| compound | space group | system | theory | atomic volume [Å³ per atom] | lab value |
|---|---|---|---|---|---|
| VAu4 | I4/m | -2.4% biaxial strain in the (110) plane | DFT (LDA) | 15.8 | - |
| Sn₅Si₃ | No. 215 | - | SCAN | 28.8 | - |
| CsLiZnF₄ | No. 123 | - | rVV10 | 16.4 | - |
| wurtzite MgTe | No. 186 | (101̄0) in-plane biaxial strain of +3% | DFT-PBEsol | 34.3 | unstrained MgTe (P63mc): volume 33.00 Å³/atom (diffraction) |
| SnWO5 | Pmc21 | -1% uniaxial strain along [001] | r²SCAN+SOC | 15.6 | - |
| Ba2ZrRuO6 | C2/m | - | MACE-MPA-0 (machine-learned potential) | 14.7 | - |
| Pt | - | - | optB86b-vdW | 15.4 | volume 15.08 Å³/atom (diffraction) |
| WSTe | No. 187 | - | PBE+D3(BJ) | 20.5 | - |
| Pb₄S₃Se | No. 166 | (0001) in-plane biaxial strain of -3% | DFT-PBEsol | 25.5 | - |
| W3MoGeSi7 | I4mm | - | SevenNet-0 (machine-learned potential) | 13.9 | - |
| Y3Sc4N7 | C2/m | - | DFT-r2SCAN | 12.9 | - |
| InGaAl₂Se₆ | No. 146 | - | PET-OMat-S (machine-learned potential) | 22.8 | - |
| Pb₆SSe₄Te | No. 187 | - | MACE-MPA-0 (machine-learned potential) | 37.7 | - |
| 14H-SiC | P3m1 | at 5 GPa | GFN1-xTB (tight binding) | 11.0 | SiC (P3m1) at ambient pressure: volume 10.35 Å³/atom (diffraction) |
| TiNbO₄ | No. 119 | -1.6% uniaxial deformation along [110] | MACE-MPA-0 (machine-learned potential) | 12.5 | - |
| YPdGaO₄ | No. 107 | - | MACE-MPA-0 (machine-learned potential) | 12.8 | - |